Task: estimate the PBE+D3 result for ordered RbI0.25Cl0.75 in Pm-3m.
Answer: volume per atom 42.5 A^3/atom

Task: estimate the GGA-PBE result for SrAl2Ga2 in P-3m1.
Answer: B0 43 GPa

Task: estimate the r²SCAN result for B2 ScAg in Pm-3m (at 10 GPa) (remark: doubtful).
Answer: electron-phonon resistivity at 300 K 17.3 μΩ cm

Task: estimate the r²SCAN result for AlB2-type HfB2 in P6/mmm (-1.6% uniaxial strain along [0001]).
Answer: volume per atom 9.8 A^3/atom
In experiments on unstrained HfB2 (P6/mmm), the volume is 9.90 Å³/atom (diffraction).

Q: What does GGA-PBEsol give for ZrSiO in P4/nmm?
A: The volume per atom is 13.0 A^3/atom.

Task: estimate the GGA-PBEsol result for WRu2Ag in Fm-3m.
Answer: volume per atom 14.7 A^3/atom

Task: estimate the optB88-vdW result for Ca3Tl2Cd in P-3m1.
Answer: volume per atom 28.9 A^3/atom

Q: What does GGA-PBEsol give for antifluorite dipotassium telluride (under biaxial strain of +1% in the (001) plane) (remark: doubtful)?
A: The hole eff. mass (directional harmonic avg.) is 2.391 m_0.

Q: What does PET-MAD-S 1.6+D3(BJ) (machine-learned potential) give for cubic Ca3PCl3 (under biaxial strain of -1.5% in the (001) plane)?
A: The volume per atom is 25.1 A^3/atom.
Experiment gives unstrained Ca3PCl3 (Pm-3m) a volume of 26.22 Å³/atom (diffraction).

Task: estimate the r²SCAN result for Ga2InP3 in P3m1.
Answer: volume per atom 22.2 A^3/atom

Q: What does GGA-PBE give for Pt7Li in Fm-3m (using the Pt7Cu cell parameters)?
A: The DOS within ~0.2 eV of EF is 1.155 states/eV per atom.

Q: What does PET-OMat-S (machine-learned potential) give for ordered AlAs0.5Sb0.5 in P-4m2 (under biaxial strain of +1% in the (001) plane)?
A: The energy relative to the unstrained structure is 1.469 meV/atom and the mean in-plane stress σ∥ (positive = tensile) is 0.866 GPa.

Task: estimate the GGA-PBEsol result for antifluorite disodium telluride.
Answer: elastic stiffness c44 12.25 GPa, Poisson's ratio (Voigt–Reuss–Hill average) 0.260, polycrystalline longitudinal elastic wave velocity vl 3.434 km/s, isotropic aggregate VS 1.957 km/s and elastic Debye temperature θD 204.3 K

Task: estimate the r²SCAN result for WNbC2 in Pmm2.
Answer: volume per atom 11.0 A^3/atom

Task: estimate the PET-OMAD-S (machine-learned potential) result for ScTi3N4 in Pm-3m.
Answer: isotropic aggregate VS 5.852 km/s and elastic Debye temperature θD 903.7 K

Q: What does LDA+SOC give for rock-salt BaSe in Fm-3m (-2% uniaxial strain along [111])?
A: The energy relative to the unstrained structure is 1.739 meV/atom and the uniaxial stress (+ tensile, − compressive) is -0.784 GPa.

Q: What does LDA give for GaBP2 in P3m1?
A: The formation energy from the elements is -0.17 eV atom⁻¹.

Task: estimate the LDA result for GaAl2P2As in I-4m2.
Answer: B0 85 GPa

Task: estimate the GGA-PBEsol result for CaMg3O4 in Pm-3m.
Answer: formation energy from the elements -2.73 eV atom⁻¹

Q: What does GGA-PBEsol give for RuTi in Pm-3m (using the RuAl cell parameters)?
A: The elastic Debye temperature θD is 542.4 K.

Q: What does r2SCAN+rVV10 give for C (carbon) in R-3m (under biaxial strain of -3% in the (0001) plane)?
A: The energy relative to the unstrained structure is 68.94 meV/atom and the mean in-plane stress σ∥ (positive = tensile) is -43.86 GPa.

Task: estimate the LDA result for In2AlN3 in Imm2 (using the Ga2AlN3 cell parameters) (remark: doubtful).
Answer: hole eff. mass (directional harmonic avg.) 0.499 m_0

Q: What does GGA-PBEsol give for LuBSe3 in R-3c (remark: doubtful)?
A: The electron band mass is 0.55 m_0.

Task: estimate the GGA-PBE result for K2Se (dipotassium selenide) in Fm-3m (using the K2S cell parameters).
Answer: theoretical Eg (direct) 2.756 eV